Simulation summary

According to r2SCAN, cesium hexaiodostannate double perovskite (remark: the highest of several) has a LO phonon at Γ of 173 cm⁻¹.
At the revPBE level, alpha-InCl in P213 (remark: it relaxed far from the starting structure) shows a computed band gap of 2.81 eV.
According to BLYP, hexagonal close-packed lutetium has a bulk modulus of 45 GPa. Measurements on it find a bulk modulus of 47.6 GPa (CRC handbook value).
At the optB86b-vdW level, trigonal antimony triiodide shows a volume of 40.9 Å³/atom. When it is measured, the volume is 42.20 Å³/atom (diffraction).
According to LAK, the neodymium aluminum germanide NdAlGe in I4_1md, No. 109 has a volume of 22.9 Å³/atom.
At the BLYP level, cerium hexaboride in Pm-3m, No. 221 shows a longitudinal speed of sound of 8.18 km/s, a transverse speed of sound of 5.00 km/s and a Debye temperature of 734 K. In the lab, CeB6 (Pm-3m) shows a Debye temperature of 520 K (diffraction, x-ray).
According to rVV10, Pb2V2O5(SeO3)2 in P-1 has a lattice constant a of 6.889 Å, a lattice constant b of 7.247 Å, a lattice constant c of 9.939 Å, a cell angle α of 96.79 degrees, a cell angle β of 92.73 degrees and a cell angle γ of 95.17 degrees.
According to optB88-vdW, Ag8SiS6 in Pna21 (remark: it relaxed far from the starting structure) has an energy of formation of -0.23 eV/atom.